Calculated properties

With B3LYP, we obtain for Y3Ga5O12 in Ia-3d (on the r2SCAN structure) a calculated minimum direct band gap of 5.70 eV. Experimentally, it has an optical gap of 5.93 eV (8 K, host exciton peak). Calculations on rhombohedral TaAgO3 in R3c (based on the r2SCAN crystal structure) with B3LYP yield a calculated minimum direct band gap of 3.88 eV. Calculations on Cr2K3P3S12 in P21/c (based on the r²SCAN-rVV10 crystal structure) with B3LYP yield a calculated minimum direct band gap of 3.49 eV. With r2SCAN, we obtain for ZnHo2BaO5 in Pnma (remark: 4f levels left out) a calculated minimum direct band gap of 3.64 eV. With LDA, we obtain for MgTa2O6 in P42/mnm a calculated minimum direct band gap of 3.02 eV. In experiments on MgTa2O6 (P42/mnm), the optical gap is 4.28 eV (at an unstated temperature, from the absorption edge in transmission, on a single crystal). With RPBE, we obtain for zinc-blende GaAs a calculated minimum direct band gap of 0.06 eV. As measured, it has a band gap of 1.4 eV (cubic, 298 K). With r²SCAN+D4, we obtain for rock-salt CaSe in Fm-3m a calculated minimum direct band gap of 3.45 eV. Measurements on it find a smallest direct gap of 4.9 eV (NaCl type, single crystal, 2 K, direct gap at X point). Calculations on TaCaO2N in Pmc21 with HSE06 yield a calculated minimum direct band gap of 2.82 eV. Experimentally, TaCaO2N (orthorhombic perovskite, Pnma) has a band gap of 2.4 eV (powder, diffuse reflectance).